formula	space group	case	expt.	theory	remark	result
Au4Co3IrTe8	R-3m	-	-	r2SCAN+rVV10	-	volume 24.8 Å³/atom
trigonal Hf2SnSSe5	P3m1, No. 156	-	-	PET-OMAD-S+D3(BJ) (machine-learned potential)	-	elastic constant C44 17.89 GPa; Poisson's ratio (Hill average) 0.237
monoclinic Ni2Cu4Al7Sn	Pm, No. 6	-	-	MACE-MPA-0 (machine-learned potential)	-	volume 14.6 Å³/atom
monoclinic SrTi3O7	P21/m, No. 11	uniaxial strain ∥ [100]: -2%	-	HSE06 hybrid DFT	-	computed band gap 3.98 eV
rhombohedral Nb2GaC	R-3m, No. 166	-	-	HSE06 hybrid DFT	-	density of states within about 0.2 eV of the Fermi level 0.358 states/eV per atom; mean Fermi velocity 5.849 10⁵ m/s; shear modulus (Hill average) 77.40 GPa; Young's modulus (Hill average) 202.4 GPa; elastic constant C11 330.0 GPa; elastic constant C12 99.38 GPa
tetragonal Pb3SnSe2Te2	P4/mmm, No. 123	under uniaxial strain of +1.5% in the [110] direction, other dimensions fixed	-	MS1	-	energy relative to the unstrained cell 2.434 meV/atom; uniaxial stress, positive in tension 1.688 GPa
Ca3V2O8	C2/m	-	-	r2SCAN meta-GGA	-	volume 13.0 Å³/atom
monoclinic HfPd2Se6	C2/m, No. 12	under biaxial strain of -1% in the (010) plane	-	rev-vdW-DF2	-	computed band gap 0.00 eV
InGa2Al2P5	I-4m2	-	-	r2SCAN+rVV10	-	mean electron effective mass 0.32 m_e
monoclinic InBiSb2S3Te3	Pm, No. 6	-	-	HSE06+D3(BJ)	-	onset of strong absorption (10 per μm) 1.471 eV; reflectance at 589 nm 52.35 %; refractive index at 589 nm 5.359; extinction coefficient at 589 nm 2.133; refractive index at 193 nm 1.115; extinction coefficient at 193 nm 1.660
tetragonal Cu2NiSn	P4/mmm, No. 123	uniaxial strain ∥ [110]: -4.5%	unstrained Cu2NiSn (Fm-3m): volume = 13.26 Å³/atom (diffraction)	HSE06 hybrid DFT	-	volume 13.4 Å³/atom
orthorhombic Co3Mo3Pt2	Pmm2, No. 25	-	-	MACE-MPA-0 (machine-learned potential)	-	shear modulus (Hill average) 88.62 GPa; Young's modulus (Hill average) 238.0 GPa; Poisson's ratio (Hill average) 0.343; longitudinal speed of sound in a polycrystal 5.361 km/s; transverse speed of sound in a polycrystal 2.623 km/s; elastic Debye temperature 365.9 K
V2WFe	Fm-3m	-	-	DFT (PBEsol)	-	density of states within about 0.2 eV of the Fermi level 0.610 states/eV per atom; shear modulus (Hill average) 120.1 GPa; Young's modulus (Hill average) 311.6 GPa; elastic constant C11 470.7 GPa; elastic constant C12 149.1 GPa; elastic constant C44 98.61 GPa
trigonal TaPtSSe3	P3m1, No. 156	-	-	HSE06+D3(BJ)	-	volume 20.0 Å³/atom
orthorhombic Fe8Pd3Pt2Ni3	Amm2, No. 38	-	-	DFT (PBEsol)	-	density of states within about 0.4 eV of the Fermi level 0.762 states/eV per atom; spin polarisation near the Fermi level -44.44 %; largest spin moment on one atom 2.824 μB
monoclinic C3F3BrN2S3	P21/m, No. 11	in the unit cell of C3H3BrN2S3	-	r2SCAN+D3(BJ)	-	mean electron effective mass 2.80 m_e
Mo2ReS4Se2	P3m1	-	-	DFT (PBEsol)	-	density of states within about 0.2 eV of the Fermi level 0.284 states/eV per atom
TiNi2Si3	I4/mmm	-	-	DFT-LDA	doubtful: it includes the strain energy of another functional's geometry	formation energy -0.61 eV/atom
Zr2AlB	R-3m	-	-	HSE06 hybrid DFT	doubtful: it includes the strain energy of another functional's geometry	formation energy -0.45 eV/atom
monoclinic Tl2SnSeTe	P21/m, No. 11	-	-	r2SCAN meta-GGA	doubtful	onset of strong absorption (10 per μm) 1.264 eV
La2SnO2	I4/mmm	-	-	MACE-MPA-0 (machine-learned potential)	-	shear modulus (Hill average) 34.62 GPa; Young's modulus (Hill average) 88.81 GPa; elastic constant C11 129.2 GPa; elastic constant C12 38.05 GPa; elastic constant C13 38.60 GPa; elastic constant C33 124.0 GPa
TaRh2Co	Ama2	-	-	DFT (PBEsol)	-	bulk modulus 284 GPa
trigonal Rh3Zn2Sb	P-3m1, No. 164	uniaxial strain ∥ [11-20]: -0.8%	-	DFT (PBEsol)	-	volume 14.5 Å³/atom
hexagonal IrPb	P63/mmc, No. 194	-	-	r2SCAN+rVV10	-	formation energy 0.19 eV/atom